Simulation summary

We ran HSE12 on Ta4CoCuAl4 (space group Amm2) and found that its theoretical band gap is 0.0 eV. When BiSbSeTe2 (space group P2/m) is calculated with HSE06+D3(BJ), the theoretical band gap is 0.2 eV. When Cu3Au-type Mn3Ge (uniaxial strain ε = -2.4% along [001]) is calculated with DFT-HSE06, the theoretical band gap is 0.0 eV. When unstrained Mn3Ge (phase not stated) is measured, the band gap is 0 eV (a metal, no gap). When stannite-type Cu2HgSnS4 ((001) in-plane biaxial strain of +1.5%, no out-of-plane cell relaxation) is calculated with DFT-HSE06, the theoretical band gap is 0.7 eV. When unstrained Cu2HgSnS4 (I-42m) is measured, the optical gap is 0.9 eV (at an unstated temperature). When Cd2BN2Cl (space group C2/c) is calculated with PBEsol0, the theoretical band gap is 3.3 eV. We ran SOGGA11-X on LaO2 (space group Immm) and found that its theoretical band gap is 6.7 eV. We ran optB86b-vdW on CaPtAs2O8 (space group C2/m) (+2% equibiaxial strain in (001)) and found that its theoretical band gap is 1.3 eV. We ran DFT (LDA) on fcc Li and found that its theoretical band gap is 0.0 eV. Experimentally, Li (bcc, Im-3m) has a band gap of 0 eV (a metal, no gap). We ran AM05 on BaBO3 (space group P1) and found that its theoretical band gap is 3.9 eV. We ran DSH on CsK2OCl (space group P4/mbm) and found that its theoretical band gap is 4.0 eV. When In3BP4 (space group R3m) (fixed Ga3BP4 cell) is calculated with DFT-r2SCAN, the theoretical band gap is 0.0 eV. We ran DFT-PBEsol on Hf3PbO8 (space group Immm) and found that its theoretical band gap is 1.4 eV. We ran DFT-HSE06 on VPd2Pt (space group P4/mmm) and found that its theoretical band gap is 0.0 eV. When ordered AgCl0.75Br0.25 (space group I-42m) is calculated with DFT-HSE06, the theoretical band gap is 2.6 eV. When CoMg (space group Pm-3m) is calculated with DFT (LDA), the theoretical band gap is 0.0 eV. When Mg2Nb2O7 (space group C2/m) is calculated with DFT-HSE06, the theoretical band gap is 5.1 eV. We ran PBEsol0 on ordered GaP0.8Sb0.2 (space group I-4) and found that its theoretical band gap is 2.6 eV. When RbSe (space group Immm) (on the lattice of KSe) is calculated with DFT-r2SCAN, the theoretical band gap is 1.4 eV. We ran DFT (LDA) on CoNi2Ga3 (space group P4/mmm) and found that its theoretical band gap is 0.0 eV. When MgTe (space group R-3m) (uniaxial strain ε = -1% along [11-20]) is calculated with DSH, the theoretical band gap is 3.4 eV. Measurements on unstrained MgTe (phase not stated) find a band gap of 3.49 eV. When ZnS (space group P3m1) (-1% equibiaxial strain in (10-10)) is calculated with EV93, the theoretical band gap is 2.8 eV. Measurements on unstrained ZnS (sphalerite, F-43m) find a band gap of 3.6 eV. We ran DFT-PBEsol on ordered HgS0.5Se0.25Te0.25 (space group C2/m) and found that its theoretical band gap is 0.0 eV. When Rb5NaH6 (space group P-62m) is calculated with DFT-r2SCAN, the theoretical band gap is 3.1 eV. When Ca2Cd3Se4Te (space group Cm) is calculated with CAM-B3LYP, the theoretical band gap is 3.7 eV.